Compound, Symmetry, Case, Method, Remark, Result, experimental value
Cu2V2O7, P-1, at 600 K, r²SCAN, -, "phonon thermal conductivity (κ_ph) 1.8 W m⁻¹ K⁻¹; lattice contribution to thermal conductivity in the isotopically pure limit 1.8 W m⁻¹ K⁻¹; lattice thermal conductivity including grain-boundary scattering (100 nm grains) 1.6 W m⁻¹ K⁻¹; lattice component of thermal diffusivity 0.58 mm²/s; C_V 3.10 MJ/(m³ K); anharmonic linewidth/frequency (heat-capacity-weighted, %) 7.0", -
Ba3MoO6, "P21/c, #14", -, r²SCAN, -, volume 16.9 Å^3/atom, -
LaMg2Sb2, "P-3m1, #164", -, r²SCAN, -, "ħω_p,a 3.9 eV; c-axis plasma frequency 0.98 eV", -
ZnSnO2, "C2/m, #12", -, r²SCAN, -, centroid of the Zn-projected phonon DOS 177 cm^-1; centroid of the Sn-projected phonon DOS 128 cm^-1; centroid of the O-projected phonon DOS 392 cm^-1, -
BaZrO3, "I4/mcm, #140", -, r²SCAN, -, heat of formation -3.60 eV atom⁻¹, "BaZrO3 (cubic perovskite, Pm-3m): formation enthalpy -1780 kJ/mol, or -3.68 eV/atom (powder, 298.15 K, emf third-law analysis combined with binary oxide data)"
CoV2S6, C2/m, -, r2SCAN+rVV10, -, "r.m.s. amplitude of vibration of cobalt parallel to the a axis at 298 K 0.099 angstrom; Co rms displacement from equilibrium along b, ⟨u_b²⟩^(1/2), at 298 K 0.122 angstrom; u_rms,∥c(Co, 298 K) 0.084 angstrom; r.m.s. amplitude of vibration of vanadium parallel to the a axis at 298 K 0.094 angstrom; V rms displacement from equilibrium along b, ⟨u_b²⟩^(1/2), at 298 K 0.075 angstrom; u_rms,∥c(V, 298 K) 0.076 angstrom", -
IrPTe, Pbca, at 600 K, r²SCAN, -, a-axis lattice thermal conductivity 13 W m⁻¹ K⁻¹; lattice contribution to the b-axis thermal conductivity 14 W m⁻¹ K⁻¹; κ_ph ∥ c 8.2 W m⁻¹ K⁻¹, -
pavonite (AgBi3S5), -, -, HSE06 + spin-orbit coupling, -, carrier concentration n = p in the undoped material at 300 K 6.6e+13 cm^-3; carrier concentration n = p in the undoped material at 600 K 9.9e+16 cm^-3; carrier concentration n = p in the undoped material at 900 K 1.7e+18 cm^-3, -
Ag2CdSiS4, "I-42m, #121", hole carriers, r2SCAN + spin-orbit coupling, -, thermoelectric power at 600 K and a carrier density of 1e+18 cm⁻³ 678 μV/K; thermoelectric power at 600 K and a carrier density of 1e+19 cm⁻³ 480 μV/K; thermoelectric power at 600 K and a carrier density of 1e+20 cm⁻³ 284 μV/K; thermoelectric power at 600 K and a carrier density of 1e+21 cm⁻³ 122 μV/K, -
LaMn2SiN, "Cmcm, #63", -, r²SCAN, -, mean vibrational frequency 245 cm^-1; T_D derived from the average phonon frequency 470 K; maximum phonon gap width Δω_max 228 cm^-1; vibrational zero-point energy 45.5 meV/atom; mass-specific isochoric heat capacity at 298 K 0.375 J/g·K, -
Bi3ScS6, "P21/m, #11", 300 K, r2SCAN+rVV10, -, a-axis lattice thermal conductivity 0.55 W m⁻¹ K⁻¹; lattice contribution to the b-axis thermal conductivity 1.3 W m⁻¹ K⁻¹; κ_ph ∥ c 0.69 W m⁻¹ K⁻¹, -
alpha-Sr2Cu(BO3)2, -, -, HSE06, -, optical permittivity ε_opt 3.05; refractive index (RI) 1.75; refractive index anisotropy (Δn) 0.085; reflectivity below the band gap 0.074; α_e 13.1 Å³ per formula unit, -
La3FeInS7, P63, -, r²SCAN, -, mean on-site interatomic force constant (IFC) for La 108 N/m; mean on-site interatomic force constant (IFC) for Fe 59 N/m; mean on-site interatomic force constant (IFC) for In 178 N/m; mean on-site interatomic force constant (IFC) for S 102 N/m, -
rhombohedral ZnIn2S4, "R3m, #160", -, r2SCAN+rVV10 and r2SCAN, signs depend on the cell's orientation, piezoelectric stress coefficient e15 0.04 C/m2; piezoelectric stress coefficient e22 0.01 C/m2; piezoelectric stress coefficient e31 0.34 C/m2; piezoelectric stress coefficient e33 1.09 C/m2, -
InTiF5, "Immm, #71", hole carriers, r2SCAN+U + spin-orbit coupling, -, thermoelectric power at 300 K and a carrier density of 1e+18 cm⁻³ 570 μV/K; thermoelectric power at 300 K and a carrier density of 1e+19 cm⁻³ 374 μV/K; thermoelectric power at 300 K and a carrier density of 1e+20 cm⁻³ 189 μV/K; thermoelectric power at 300 K and a carrier density of 1e+21 cm⁻³ 61 μV/K, -
RbHoS2, "R-3m, #166", -, r2SCAN+rVV10, -, mass-specific isochoric heat capacity at 298 K 0.299 J/g·K, -
CsCaP3O9, "Pnma, #62", -, r²SCAN, -, upper limit of the phonon spectrum 1353 cm^-1; mean vibrational frequency 486 cm^-1; T_D derived from the average phonon frequency 932 K; maximum phonon gap width Δω_max 110 cm^-1; vibrational zero-point energy 90.3 meV/atom; mass-specific isochoric heat capacity at 298 K 0.561 J/g·K, -
Ta2Te3, C2/m, at 300 K, r2SCAN+rVV10, -, size of cubic forces relative to harmonic forces in per cent for classical thermal motion 16; four-phonon share of heat-carrying phonon scattering in per cent 3; percentage contribution of tunneling to thermal conductivity 1, -
Ba2Cu3F12, "P-1, #2", -, PBEsol+U, -, frequency of the most intense IR-active phonon 485 cm^-1; intensity of the strongest IR band 436 km/mol; infrared intensity sum 3270 km/mol; maximum polar-mode LO frequency ω_LO 542 cm^-1, -
Y3Ir2In3, "P-62m, #189", -, r²SCAN, -, "ħω_p,a 3.4 eV; c-axis plasma frequency 4.7 eV", -
PtF4, "Fdd2, #43", CB electrons, HSE06 + spin-orbit coupling, "The electrons are so heavy that they may hop rather than move in bands, which the calculation assumes", thermoelectric power at 900 K and a carrier density of 1e+18 cm⁻³ -850 μV/K; thermoelectric power at 900 K and a carrier density of 1e+19 cm⁻³ -652 μV/K; thermoelectric power at 900 K and a carrier density of 1e+20 cm⁻³ -454 μV/K; thermoelectric power at 900 K and a carrier density of 1e+21 cm⁻³ -253 μV/K, -
AgTe3, Im-3m, -, r2SCAN+rVV10, -, Fermi-level DOS including spin-orbit effects 0.57 per eV per atom, -
Ag2HgSiS4, "Pmn21, #31", -, r²SCAN, -, Raman shift of the strongest line 260 cm^-1; percentage of the total Raman spectral area in the strongest line 19; scattering efficiency of the strongest Raman line 1300 ×10⁻⁹ per cm per sr; Raman scattering efficiency integrated over the whole spectrum 6800 ×10⁻⁹ per cm per sr; average high-frequency dielectric constant ε_∞ 6.65, -
Sr3CuFe2O8, Pmm2, -, r2SCAN+U, -, one-dimensional r.m.s. amplitude of vibration of strontium atoms at 0 K 0.039 angstrom; one-dimensional r.m.s. amplitude of vibration of copper atoms at 0 K 0.038 angstrom; one-dimensional r.m.s. amplitude of vibration of iron atoms at 0 K 0.036 angstrom; one-dimensional r.m.s. amplitude of vibration of oxygen atoms at 0 K 0.063 angstrom, -